First-principles data

Experimentally, unstrained NaLiZnS2 (P-3m1) has a density of 2.885 g/cm³ (calculated from X-ray cell).
Q: What does hybrid DFT (HSE06) give for NaLiZnS2 in P3m1 (+0.75% biaxial strain in the (0001) plane)?
A: The a-axis lattice constant is 3.987 Å, the lattice parameter c is 6.770 Å, the D_calc is 2.841 g/cm³, the average nearest-neighbour interatomic distance is 2.455 Å, the minimum first-shell distance around S is 2.316 Å and the maximum first-shell bond length around sulfur is 2.564 Å.

Q: What does DFT-PBEsol give for BaCu2FeS4 in I-42m?
A: The mean density of states in a window of roughly ±0.2 eV centred on EF is 0.528 states/eV per atom, the spin polarization around the Fermi energy is 57.01 % and the largest on-site spin moment is 2.995 Bohr magnetons.

In experiments on unstrained C4H5N3O5 (P-1), the volume is 9.84 Å³/atom (170 K, diffraction).
Task: estimate the rVV10 result for C4H5N3O5 in P-1 ((001) plane strained biaxially by -1.5%).
Answer: V/N 9.4 Å^3/atom

Q: What does hybrid DFT (HSE06) give for RbSc5Te8 in C2/m (+2% uniaxial strain along [100])?
A: The calculated minimum vertical band gap is 1.290 eV.

Q: What does SCAN give for Sr6TeS4Se in C2/m (remark: doubtful)?
A: The CBM effective mass is 0.41 m₀.

Task: estimate the hybrid DFT (HSE06) result for CrMoB4 in P6/mmm (remark: doubtful).
Answer: V/N 8.3 Å^3/atom

Q: What does AM05 give for LiYRhSb in F-43m?
A: The CBM effective mass is 0.39 m₀.

Q: What does DFT-PBEsol give for Hf2PtGe in P2_1/m?
A: The V/N is 18.5 Å^3/atom.

Q: What does DFT-PBEsol give for Hf2CoIr2NiAl2 in P-4m2?
A: The isotropic aggregate VS is 2.272 km/s and the elastic Debye temperature θD is 311.1 K.

Q: What does DFT (r2SCAN) give for KGaPbS4 in I-4?
A: The reciprocal of the direction-averaged inverse hole effective mass is 1.333 m₀, the G_Hill is 9.25 GPa, the Hill-averaged Young's modulus is 23.80 GPa, the C11 is 40.75 GPa and the C12 is 10.77 GPa.

Task: estimate the hybrid DFT (HSE06) result for KErS2 in P63/mmc.
Answer: reciprocal of the direction-averaged inverse hole effective mass 0.625 m₀ and largest on-site spin moment 2.998 Bohr magnetons

Task: estimate the DFT-PBEsol result for U3O8 in Cmmm ((010) plane strained biaxially by +2.25%).
Answer: largest on-site spin moment 0.656 Bohr magnetons, strain energy 17.21 meV/atom and average in-plane stress (tensile positive) 7.713 GPa